Calculated properties

Compound; Symmetry; System; measured; Functional; Remark; Result
cadmium carbodiimide; R3̄m; -; -; DFT (LDA); -; "frequency of the lowest Γ-point optical mode (negative values denote imaginary frequencies) 202.2 1/cm; average high-frequency dielectric constant 4.709; n∞ (orientational average) 2.170; Δn (ne − no) 0.755"
strontium platinum oxide (SrPtO₃); Imma; biaxially strained by +2% in the (100) plane, cell otherwise fixed; -; hybrid DFT (HSE06); -; "mean NN distance 2.129 Å; minimum distance from Pt to its nearest neighbors 2.046 Å; distance from Pt to its farthest first-shell neighbor 2.068 Å"
AgCuIn2Te4; I-4; -; -; hybrid DFT (HSE06); -; "unit cell dimension a 6.376 Å; lattice parameter c 12.73 Å; volumetric mass density 5.849 g/cc; mean NN distance 2.691 Å; minimum distance from Te to its nearest neighbors 2.621 Å; distance from Te to its farthest first-shell neighbor 2.821 Å"
cadmium mercury sulfide (CdHg₂S₃); P3m1; -; -; PET-OMAD-S (machine-learned potential); -; V/N 25.1 Å³/atom
Bi3S3O2; I4/mmm; -; -; DSH; -; calculated band-gap energy 0.80 eV
intermetallic CuAg₃; Pm3̄m; -; -; DFT-PBEsol; -; enthalpy of formation 0.07 eV/atom
B1 magnesium monoxide; -; -1% uniaxial deformation along [001]; unstrained MgO (Fm-3m): band gap = 7.8 eV; hybrid DFT (HSE06); -; calculated smallest direct gap 6.637 eV
intermetallic Pt₂RhAl; P4/mmm; -; -; DFT-PBEsol; -; "density of states N(E) averaged over approximately EF ± 0.2 eV 0.649 states/eV per atom; average Fermi velocity 4.986 10⁵ m/s"
potassium magnesium lead telluride (K₂MgPbTe₄); I4̄2m; -; -; vdW-DF2; -; enthalpy of formation -0.77 eV/atom
intermetallic Mg₄CuAg₂; R3̄m; -; -; SevenNet-0 (machine-learned potential); -; "isotropic shear modulus μ (Hill approximation) 14.42 GPa; Young's modulus E in the Hill approximation 39.37 GPa; elastic stiffness coefficient c11 75.46 GPa; elastic stiffness coefficient c12 43.08 GPa; elastic stiffness coefficient c13 31.67 GPa; elastic stiffness coefficient c33 75.76 GPa"
titanium germanide (Ti₂Ge); I4/mcm; -; -; DFT (r2SCAN); -; V/N 16.1 Å³/atom
perovskite potassium zinc trifluoride; Pm3̄m; -; volume = 13.29 Å³/atom (diffraction); DFT (r2SCAN); -; V/N 13.3 Å³/atom
HgCd3S3Se; R3m; -; -; BEEF-vdW; -; V/N 27.9 Å³/atom
Ga2Al2NP3; C2; -; -; hybrid DFT (HSE06); -; "calculated smallest direct gap 1.735 eV; mh* (harmonic average over directions) 0.356 m_e"
Cs3Bi3Te2SSe3; Cm; -; -; DFT-PBEsol; -; V/N 34.7 Å³/atom
ScGe₂SbTe₅; Cm; -; -; WC; doubtful; calculated smallest direct gap 0.564 eV